According to HSE06+D3, H in Pa-3 (at 3 GPa) (remark: without LO-TO splitting) has a maximum zone-center phonon frequency (no LO-TO splitting) of 4377 cm-1. Experiment gives H2 (P63/mmc) at ambient pressure a highest zone-centre phonon of 4150 cm⁻¹ (coherent Raman spectroscopy of the Q1(0) vibron).